Benchmark for C8H10N4O2 (P-1)

Volume: experiment: 9.68 Å³/atom (diffraction) | calculated: r2SCAN+rVV10 8.76 Å³/atom